formula, space group, case, method, remark, result, expt.
cubic CoV₄Nb, F-43m, -, PET-OMat-S (machine-learned potential), without LO-TO splitting, top optical phonon 394 cm⁻¹, -
Co2LiSi, Fm-3m, -, PET-OMat-S (machine-learned potential), -, volume 10 Å³ per atom, -
orthorhombic Ge₂SnSiO₈, Pmmm, uniaxial strain ∥ [001]: -1%, evGW0@PBEsol, -, calculated band gap 4.2 eV, -
NaCl-type CdTe, -, +0.75% (110) biaxial strain, MACE-MPA-0 (machine-learned potential), -, "energy relative to the unstrained cell 0.705 meV/atom; mean in-plane stress, positive in tension 0.516 GPa", -
orthorhombic Hg₇O₃Cl₂, Pbcm, +2% (001) biaxial strain, CHGNet 0.3.0 (machine-learned potential), -, volume 26 Å³ per atom, unstrained Hg7O3Cl2 (Pbcm): volume = 22.02 Å³/atom (diffraction)
tetragonal Ba₂STe, P4/nmm, -, PBEsol+D3(BJ), -, calculated band gap 1.6 eV, -
trigonal Ga₂Ni₂ScSr, P-3m1, -, rev-vdW-DF2, -, volume 19 Å³ per atom, -
monoclinic BiSr₂SbO₄BrCl, Pm, under an applied pressure of 4 GPa, MGGAC, -, calculated smallest direct gap 4.516 eV, -
rhombohedral Hf₂Cr₂C₃, R3m, -1% (10-10) biaxial strain, TASK, -, calculated band gap 0.0 eV, -
monoclinic FePO, P2₁/c, -, r²SCAN, -, net moment 0.3 μB per atom, -
Ta3TiV2Pt2, I4mm, -, MACE-MPA-0 (machine-learned potential), -, lowest optical phonon at the zone centre (negative if imaginary) -52.98 cm⁻¹, -
rhombohedral AgCo₂Sb₄, R-3m, -, PET-OMat-S (machine-learned potential), without LO-TO splitting, top optical phonon 197 cm⁻¹, -
monoclinic Cu₂Ni₃Co₃Nb₄, Pm, -0.8% (001) biaxial strain, r²SCAN, -, lattice constant a 4.741 Å; lattice constant b 7.613 Å; lattice constant c 4.818 Å; density 9.327 g/cm³; mean distance to the nearest neighbour 2.464 Å; shortest distance from Nb to its first shell of neighbours 2.681 Å, -
hexagonal BiCaLi, P6₃/mmc, -, GGA-PBEsol, -, density 5.619 g/cm³; mean distance to the nearest neighbour 2.956 Å; lattice constant a 4.773 Å; lattice constant c 7.668 Å; mean distance from the Ca site to its 12 nearest neighbours 3.357 Å, -
orthorhombic LuSiNO₂, Imma, -, vdW-DF-cx, -, calculated smallest direct gap 2.150 eV, -
orthorhombic HgCd₃S₄, Pmm2, -, GW (G0W0@HSE06), -, calculated band gap 1.8 eV, -
AuAlSnSe4, I-4, -, MACE-MPA-0 (machine-learned potential), without LO-TO splitting, top optical phonon 315 cm⁻¹, -
C8H6N2O2Se4, P-1, +0.8% biaxial strain in the (100) plane, r²SCAN+D3(BJ), -, "hole mass (harmonic mean over directions) 0.527 m_e; energy relative to the unstrained cell 0.060 meV/atom; mean in-plane stress, positive in tension 0.097 GPa", -
C4H7I2NS2, Cc, at 5 GPa, HISS, -, calculated smallest direct gap 3.631 eV, -
tetragonal In₂Ni₂Rh₄BC, I4/mmm, -, vdW-DF-C09, doubtful: it includes the strain energy of another functional's geometry, energy of formation -0.2 eV per atom, -
monoclinic Zn₂BaCs₂S₄, C2/m, lattice parameters set to Cs₂BaZn₂Se₄ values, GGA-PBEsol, -, calculated smallest direct gap 1.978 eV, -
Cs2GeBr4, I4/mmm, -, PET-MAD-S 1.6 (machine-learned potential), -, shear modulus (Hill average) 6.66 GPa; Young's modulus (Hill average) 17.56 GPa; elastic constant C11 37.43 GPa; elastic constant C12 6.82 GPa; elastic constant C13 6.61 GPa; elastic constant C33 30.86 GPa, -
NiSeO3, Pnma, -1.5% biaxial strain in the (001) plane, r²SCAN+rVV10, not the ground state; doubtful, mean electron mass 2.29 electron masses, -
BaCaSbBr, R-3m, -, DD-r²SCANH, -, calculated band gap 3.1 eV, -